crystal & space group & case & lab value & functional & remark & result \\
\hline
zinc-blende CdTe & F-43m & -1.5% uniaxial strain along [111] & unstrained CdTe (F-43m): highest zone-centre phonon = 141 cm⁻¹ (Raman scattering) & Stillinger-Weber (force field) & without LO-TO splitting & ω_max(Γ) 171 1/cm \\
cubic antiperovskite OSnSr3 & - & uniaxially strained by -2% along [110] & - & PET-MAD-S 1.6 (machine-learned potential) & - & strain-induced change in total energy 3.162 meV per atom; uniaxial stress (tension positive) -1.879 GPa \\
monoclinic S4Se4Sn3Ti & Cm & - & - & r²SCAN & - & electron effective mass 0.49 m₀ \\
trigonal SSe5Sn3 & P3m1 & biaxially strained by +2% in the (0001) plane & unstrained SSe5Sn3 (alloy, P-3m1): optical gap = 1.41 eV (300 K, piezoreflectance) & PBE+D3(BJ) & - & theoretical bandgap 0.3 eV \\
tetragonal F4SrZn & P4/mmm & - & - & GGA-PBEsol & - & formation energy per atom -3.0 eV/atom \\
cubic LaNi12Zn & Fm-3c & - & - & GGA-PBE & - & cell parameter a 11.28 angstrom \\
orthorhombic GeMoSi3Ta & Amm2 & biaxially strained by +1.5% in the (001) plane & - & r²SCAN & - & mean density of states in a window of roughly ±0.2 eV centred on EF 0.248 states/eV per atom \\
α-cristobalite SiO2 & P41212 & +2% uniaxial strain along [110] & unstrained SiO2 (P41212): volume = 14.27 Å³/atom (diffraction) & GGA-PBEsol & - & average volume per atom 15 Å3/atom \\